AgCr2K3As4 [C2/m] / DFT (r2SCAN) / energy of formation: -0.3 eV per atom
LiVF3 [R-3], transition: Néel / r2SCAN+U fit to orders / Curie-Weiss temperature by the fit to orders: -447 K / magnon bandwidth by the fit to orders: 76 meV / magnon speed by the fit to orders: 24.0 km/s
AlLiRb2F6 [Fm-3m] / an optimally tuned hybrid with spin-orbit coupling / calculated band gap: 13.5 eV
Rb17Gd5O16 [Cm] / DFT (r2SCAN) / volume: 25 Å³ per atom
RbCsSe [P4/nmm] / DFT (PBE) / density: 3.44 g/cm³ / energy above competing phases: 3 meV/atom / cohesive energy: 2.44 eV/atom
Ir2BaSb2 [I4/mmm] / r2SCAN+rVV10 / energy of formation: -0.5 eV per atom
Cu2ZnSiSe4 [I-42m] / r2SCAN+rVV10 / energy of formation: -0.5 eV per atom
orthorhombic TaCeO4 / DFT (PBE) / net moment: 0.2 μB per atom
ZnGeN2 [P-4m2] / DFT (r2SCAN) / energy of formation: -0.3 eV per atom
GaInLaH [P3m1] / DFT (r2SCAN) / net moment: 0.0 μB per atom
AgLiRbCl3 [Cc] / hybrid DFT (HSE06) / net moment: 0.0 μB per atom
Fe2Pb2O5 [I-4m2] / r2SCAN+U / energy of formation: -1.5 eV per atom
M'-type TaLuO4 / r2SCANh / volume: 12 Å³ per atom [observed: volume = 11.92 Å³/atom (diffraction)]
TaAgNa2Te4 [P-42m] / r2SCAN+rVV10 / density: 3.97 g/cm³ / energy above competing phases: 106 meV/atom / cohesive energy: 3.48 eV/atom
EuCO2Cl [C2/m] / DFT (r2SCAN) / energy of formation: -2.2 eV per atom
La2SeS2 [P-3m1] / hybrid DFT (HSE06) / calculated least direct gap: 3.16 eV
BiLiRb2Br6 [Fm-3m] / r2SCAN+rVV10 / density: 4.34 g/cm³ / energy above competing phases: 31 meV/atom / cohesive energy: 2.96 eV/atom
CoNiP [F-43m] / DFT (r2SCAN) / density: 7.18 g/cm³ / energy above competing phases: -16 meV/atom / cohesive energy: 4.76 eV/atom / states at Fermi level: 0.41 per eV per atom
ScCuBaS3 [Cmcm] / HSEsol / energy of formation: -1.9 eV per atom
Ba4As3 [I-43d] / r2SCAN+rVV10 / net moment: 0.0 μB per atom
Be4MnSc [P63mc] / DFT (r2SCAN) / density: 3.40 g/cm³ / energy above competing phases: 34 meV/atom / cohesive energy: 3.91 eV/atom / states at Fermi level: 0.31 per eV per atom
Bi3ZnMg2Cs3 [Pmmn] / r2SCAN+rVV10 / net moment: 0.0 μB per atom
CrMn2O6 [P-1], element: Li / r2SCAN+U / calculated band gap once filled with Li: 1.25 eV
AlMgSr [Imm2] / DFT (r2SCAN) / energy of formation: -0.2 eV per atom